When trigonal Al2CF2 [P-3m1] is calculated with r2SCAN, the volume is 10.6 Å³ per atom. We ran LDA on Cu3Au-type Mn3Ge and found that its volume is 11.2 Å³ per atom. When rhombohedral Ti3O (titanium oxide) [R-3c] is calculated with r2SCAN, the volume is 13.6 Å³ per atom. When Ti3O (P-31c) is measured, the volume is 13.72 Å³/atom (diffraction). We ran PET-MAD-S 1.6 (machine-learned potential) on hexagonal Mg4TeO3 [P6_3mc] and found that its volume is 16.0 Å³ per atom. We ran optB88-vdW on tetradymite-type Sb2SeTe2 and found that its volume is 31.6 Å³ per atom. Measurements on Sb2SeTe2 (R-3m) find a volume of 30.32 Å³/atom (302 K, diffraction). When Pb3CdTe4 [Cmmm] is calculated with PET-MAD-S 1.6 (machine-learned potential), the volume is 33.3 Å³ per atom. We ran PBEsol on monoclinic Au-In compound AuIn [C2/m] and found that its volume is 21.7 Å³ per atom. When tetragonal Mg-Sc-Sn compound Mg2ScSn [P4/mmm] (+1.2% (001) biaxial strain) is calculated with CHGNet 0.3.0 (machine-learned potential), the volume is 22.2 Å³ per atom. We ran PBEsol on rhombohedral Ga4Al3NSb6 [R3m] and found that its volume is 26.1 Å³ per atom. When CdBi2HfO6 [R3] is calculated with TPSSh, the volume is 14.7 Å³ per atom. We ran HSE06 on Zn3S2Se [Immm] and found that its volume is 17.2 Å³ per atom. We ran PBEsol on hexagonal Mo3N (molybdenum nitride) [P6_322] and found that its volume is 12.9 Å³ per atom.